DFT results

| Formula | Symmetry | Case | Method | Remark | Computed widest gap near the Fermi level [eV] | Computed gap between filled and empty levels [eV] | experiment |
|---|---|---|---|---|---|---|---|
| Ga7 In1 S1 Se7 | P3m1 | neutral Se monovacancy (site 1 of 7), 48-atom cell | PBEsol+D3(BJ) | - | 0.399 | 0.399 | - |
| corundum-type indium oxide | - | - | r2SCAN | - | 1.776 | 1.776 | band gap 3.0 eV (corundum type, approximate) |
| Ba2 Hf1 O4 | I4/mmm | - | HSE06@PBE | - | 5.005 | 5.005 | - |
| rock-salt sodium chloride | - | Br-on-Cl substitution, 1 in 27 | PBE | - | 5.013 | 5.013 | undoped NaCl (cubic, Fm-3m): band gap 8.8 eV |
| Ba2 O6 Sn1 Zr1 | P4/mmm | Lu-on-Ba substitution, 1 in 6 | PW91 | - | 1.707 | 0.000 | undoped BaZr0.5Sn0.5O3 (alloy, Pm-3m): band gap 4.2 eV (UV-vis diffuse reflectance at room temperature) |
| CsCl-type cesium bromide | Pm-3m | Se-on-Br substitution, 1 in 16 | PBEsol | - | 3.518 | 0.000 | undoped CsBr (Pm-3m): band gap 7.5 eV (mean value) |
| Cd2 Mg1 S1 Se2 | Imm2 | under -1.2% of biaxial strain in the (001) plane (on the ordered crystal's own axes) | HSE06 | - | 2.181 | 2.181 | - |
| Ge1 Mg2 S8 Si1 Zn2 | C2/m | Sb-on-Ge substitution, 1 in 4 | PBEsol | doubtful: the moment doesn't fit the electron count, so bands are partly filled on this k-mesh | 0.263 | 0.000 | - |
| LaYO3 | R32 | Ba substituting for Y, 1 in 6 | r2SCAN+rVV10 | - | 4.287 | 0.000 | - |
| Al4 As3 P1 | Amm2 | C-on-As substitution (site 2 of 2), 16.7% C | r2SCAN | - | 1.184 | 0.000 | - |
| magnesium phosphide (Mg3P2) | Pn-3m | - | PBEsol+D3(BJ) | - | 0.970 | 0.970 | Mg3P2 (Ia-3): band gap 1.6 eV (approximate value) |
| Ge2 Li1 N3 | Cmc2_1 | - | HSE06@PBE | - | 4.361 | 4.361 | optical gap 3.9 eV (at room temperature, by diffuse reflectance, on a powder) |